Calculations on Hf2TaNbGe2 (hafnium tantalum niobium germanide) (Immm) with DFT-PBEsol yield a cell volume per atom of 17.9 Å³/atom.
With hybrid DFT (HSE06), we obtain for the (100) surface of FrNa2SbS4 (I-42m) (3.7 Å film) an E_vac − E_CBM of 3.05 eV.
Calculations on Hf4Zr2S3 (hafnium zirconium sulfide) (P-1) with PET-MAD-S 1.6 (machine-learned potential) yield a bulk modulus of 127 GPa.
Calculations on the neutral As vacancy (VAs) (site 1 of 4) in Ga2PAs (P1) (32-atom cell) with DFT (LDA) yield a calculated largest energy gap near the Fermi level of 0.283 eV and a calculated energy separation between the highest filled and lowest empty states of 0.000 eV. Experiment gives undoped Ga2PAs (alloy, F-43m) a band gap of 2.0 eV (300 K).
With HSE12s, we obtain for a Ga atom occupying a Ta lattice site (GaTa) in B-tantalum(V) oxide (8.33% Ga) a calculated largest energy gap near the Fermi level of 2.697 eV, a calculated energy separation between the highest filled and lowest empty states of 2.697 eV, a net μ_spin per cell of 2 μB and a maximum atom-resolved spin moment of 0.755 μB. Measurements on undoped Ta2O5 (Amm2) find a band gap of 4.0 eV (powder, diffuse reflectance).
Calculations on Li substituting for Ir in B2 IrAl (Pm-3m) (1 in 16) with AM05 yield a near-Fermi-level density of states (DOS, window half-width ≈ 0.4 eV) of 0.191 states/eV per atom.
With r2SCAN+rVV10, we obtain for the (1 0 0) facet of In2GaAl2As5 (indium gallium aluminum arsenide) (C2) (18.5 Å film) an ionisation energy of 4.86 eV.
With HISS, we obtain for the neutral Ru vacancy (VRu) in BaRuRhP2 (barium ruthenium rhodium phosphide) (I-4m2) (25-atom cell) a near-Fermi-level density of states (DOS, window half-width ≈ 0.4 eV) of 0.292 states/eV per atom.
Calculations on the (010) surface of Pb6S2SeTe3 (C2/m) (19.7 Å film) with r2SCAN+rVV10 yield an E_vac − E_CBM of 4.01 eV.
Calculations on ScPt2Zn (P4/mmm) with DFT (LDA) yield a near-Fermi-level density of states (DOS, window half-width ≈ 0.2 eV) of 0.275 states/eV per atom and a mean carrier speed at the Fermi energy of 7.665 10⁵ m/s.
With DFT (r2SCAN), we obtain for PtPdSi (platinum palladium silicide) (Pnma) an a-axis length of 6.445 Å, a lattice parameter b of 3.743 Å and a unit cell dimension c of 7.217 Å.
With GW (G0W0 from r2SCAN), we obtain for a Co atom occupying a Ga lattice site (CoGa) in Ga2S2Te (I4_1md) (1 in 16) (remark: doubtful: the run may have ended in a false, metastable or unconverged electronic or spin state) a calculated largest energy gap near the Fermi level of 1.544 eV.